monoclinic BaYbMg4Bi4 (space group #12)
functional: PBEsol
electron effective mass: 0.03 m_e

beta-tridymite silica (space group #194), +2.4% [11-20] uniaxial strain
functional: LDA
volume: 17.0 Å³/atom
experimental value: unstrained SiO2 (P63/mmc): volume 15.23 Å³/atom (diffraction)

MoSiC2 (space group P3m1)
functional: PBEsol
formation energy: 0.17 eV/atom

tetragonal BaSrTiSnO6 (space group #129)
functional: r2SCAN0
remark: doubtful: the cells may differ in a second way, such as a distortion that only some of them made, so their differences needn't come from the stated change
computed band gap: 5.35 eV

tetragonal Ca2TiVO6 (space group #123), at 1.5 GPa
functional: PBEsol
spin polarisation near the Fermi level: 37.33 %

rhombohedral Pb4GeSeTe4 (space group #160), -0.8% equibiaxial strain in (0001)
functional: PBEsol
electron effective mass: 0.12 m_e

fcc indium
functional: r2SCAN
density of states within about 0.2 eV of the Fermi level: 0.444 states/eV per atom

Sc3InAlN5 (space group I4mm), +1% biaxial strain in the (110) plane
functional: PBEsol
strain normal to the (110) plane: -0.633 %